CaCuBi (P63/mmc): theory against experiment

### Lattice constant a
| source | value | notes |
|---|---|---|
| expt. | 4.559 Å | BeZrSi type |
| expt. | 4.54 Å | single crystal, single-crystal X-ray photographs |
| DFT-PBEsol | 4.53 Å | calculated |

### Lattice constant c
| source | value | notes |
|---|---|---|
| expt. | 8.1 Å | single crystal, single-crystal X-ray photographs |
| expt. | 8.053 Å | BeZrSi type |
| DFT-PBEsol | 8.101 Å | calculated |